Simulation summary

crystal  space group  system  method  remark  result  expt.
magnesium aluminate spinel  Fd-3m  +0.8% uniaxial strain along [110]  DFT-PBEsol  -  computed smallest valence-to-conduction band gap at the same k-point 5.162 eV  -
Cs2PoI6  I4/m  +4.5% biaxial strain in the (001) plane  HSEsol  -  computed smallest valence-to-conduction band gap at the same k-point 2.484 eV  -
BaLuO2Cl  P4mm  -  DFT-HSE06  -  computed smallest valence-to-conduction band gap at the same k-point 4.903 eV  -
FePS  P21/c  -  DFT-PBEsol  -  computed smallest valence-to-conduction band gap at the same k-point 0.938 eV  -
Pb2SeTe  P3m1  at 0.5 GPa  DFT-HSE06  -  computed smallest valence-to-conduction band gap at the same k-point 1.257 eV  PbSe0.5Te0.5 (alloy, Fm-3m) at ambient pressure: band gap 0.3 eV (300 K, optical gap)
delafossite silver indium oxide  R-3m  -2% uniaxial strain along [11-20]  DSH  -  computed smallest valence-to-conduction band gap at the same k-point 3.262 eV  unstrained AgInO2 (3-layer polytype, R-3m): smallest direct gap 3.0 eV (powder, diffuse reflectance)
PbZnS2  Pmn21  at 2 GPa  DFT-HSE06  -  computed smallest valence-to-conduction band gap at the same k-point 1.607 eV  -
Sc2InGaN4  Amm2  -3.6% uniaxial strain along [100]  PBE0  -  computed smallest valence-to-conduction band gap at the same k-point 3.665 eV  -
MgZn3S2Se2  R-3m  on the lattice of MgCd3S2Se2  HISS  -  computed smallest valence-to-conduction band gap at the same k-point 1.099 eV  -
In5AlN6  P-4m2  -  TPSSh  -  computed smallest valence-to-conduction band gap at the same k-point 0.535 eV  -
GaAlB2N4  Amm2  +1.6% biaxial strain in the (001) plane, other dimensions held  DFT-PBEsol  -  computed smallest valence-to-conduction band gap at the same k-point 3.032 eV  -
magnesium cyanamide (MgCN2)  R-3m  +2.25% shear strain between [11-20] and [1-100]  QSGW  -  computed smallest valence-to-conduction band gap at the same k-point 7.421 eV  -
Ca2Sn3O8  C2/m  +2% uniaxial strain along [010]  DFT-r2SCAN  -  computed smallest valence-to-conduction band gap at the same k-point 3.423 eV  -
FrScSe2  R-3m  on the lattice of FrLuSe2  DFT-HSE06  -  computed smallest valence-to-conduction band gap at the same k-point 2.611 eV  -
Ga4AlP3As2  R3m  +3% biaxial strain in the (10-10) plane, other dimensions held  DFT-r2SCAN  -  computed smallest valence-to-conduction band gap at the same k-point 1.197 eV  -
ZnIr2Te4  Fd-3m  -  LAK  -  computed smallest valence-to-conduction band gap at the same k-point 0.950 eV  -
cinnabar (mercury sulfide)  P3221  -4.5% biaxial strain in the (10-10) plane  HSE06+D3(BJ)  -  computed smallest valence-to-conduction band gap at the same k-point 2.127 eV  unstrained HgS (cinnabar (alpha), P3121): band gap 2.1 eV (direct)
γ-indium monoselenide  R3m  -  DD-RSH-CAM  -  computed smallest valence-to-conduction band gap at the same k-point 1.477 eV  smallest direct gap 1.35 eV (rhombohedral)
tetragonal lead(II) oxide  -  -  TASK  -  computed smallest valence-to-conduction band gap at the same k-point 3.572 eV  smallest direct gap 2.84 eV (300 K, optical absorption)
CsRbNa2Ti2O6  Amm2  +3.6% uniaxial strain along [100], other dimensions held  DFT-PBEsol  -  computed smallest valence-to-conduction band gap at the same k-point 3.596 eV  -
Al3PAsSb  C222  on the lattice of Ga3PAsSb  CAM-B3LYP  -  computed smallest valence-to-conduction band gap at the same k-point 4.136 eV  -
B4N2PAs  P3m1  -  HSE03  doubtful  computed smallest valence-to-conduction band gap at the same k-point 0.418 eV  -
CsSrInBr6  P312  on the lattice of CsSrInCl6  LC-ωPBE+SOC  -  computed smallest valence-to-conduction band gap at the same k-point 9.177 eV  -
Cu2HgGeS2Te2  C2  -2% biaxial strain in the (010) plane  HISS  -  computed smallest valence-to-conduction band gap at the same k-point 1.143 eV; elastic strain energy 4.583 meV per atom; avg. in-plane stress (+ = tension) -1.550 GPa  -